Simulation summary

formula	symmetry	functional	remark	ΔH_f [eV atom⁻¹]	experimental value
Zr6AlSn	#123	DFT-PBEsol	-	-0.4	-
ZrRuFePb	#216	SevenNet-0 (machine-learned potential)	-	-0.1	-
W4Ni3	#191	DFT-PBEsol	-	0.0	-
TiVCo2Sb2	#115	TM	-	-0.5	-
InAsS4	#82	vdW-DF-cx	doubtful: it includes the strain energy of another functional's geometry	-0.2	-
Cs2Li4PSb	#25	PBEsol+D3(BJ)+SOC	-	-0.6	-
MgGeO2	P63mc	r²SCAN+rVV10	-	-1.7	-
Hf2MoPt	#123	r²SCAN+SOC	-	-0.7	-
BAl2P2Sb	#156	PET-MAD-S 1.6 (machine-learned potential)	-	-0.4	-
Cs2H2FCl3	Fmm2	DFT (r2SCAN)	-	-1.7	-
La2InGe	#38	DFT-PBEsol	-	-0.7	-
Ca2AuO2Br	#166	revTPSS	doubtful: it includes the strain energy of another functional's geometry	-2.0	-
Sr5Ca3N4Se	#8	DFT-PBEsol	-	-0.9	-
La4Se3SCl4	#6	DFT (r2SCAN)	-	-2.6	-
ScWO4	#65	RPA@r²SCAN	doubtful: it includes the strain energy of another functional's geometry	-2.8	-
BeZnS2	#31	r²SCAN+SOC	-	-1.1	-
LuAu4	#139	hybrid DFT (HSE06)	-	-0.5	-
Cu3Co	#166	TM	doubtful: it includes the strain energy of another functional's geometry	0.1	-
Sc2AgGa	#123	PET-OMAD-S (machine-learned potential)	-	-0.5	-
HfNbAg	#129	mBEEF	-	-0.1	-
MgHgZn2Te2Se2	#5	DFT (r2SCAN)	-	-0.7	-
Sr2AuCuAs2	P-6m2	PET-MAD-S 1.6 (machine-learned potential)	-	-1.0	-
NbMoSeTe3	#156	optB86b-vdW	doubtful: it includes the strain energy of another functional's geometry	-0.5	-
RbLiZrF6	#149	WC	-	-3.5	-
WP	#109	optB88-vdW	-	-0.3	-
RhGa3	#221	DFT-PBEsol	-	-0.2	RhGa3 (P42/mnm): formation enthalpy -179 kJ/mol (by direct synthesis calorimetry)
Lu4O	#221	DFT (r2SCAN)	-	-1.1	-
TaTiCN	#187	SevenNet-0 (machine-learned potential)	-	-0.8	-
KInS	#63	DFT (LDA)	doubtful: it includes the strain energy of another functional's geometry	-0.8	-
BaNi2Ge2O7	#139	DFT (r2SCAN)	not the ground state	-1.7	-
Pt2Al3	#139	rev-vdW-DF2	-	-0.8	Pt2Al3 (P-3m1): formation enthalpy -475 kJ/mol (quoted from the de Boer and Pretorius compilations)
Ru2W3CN4	#156	PET-OMat-S (machine-learned potential)	-	0.1	-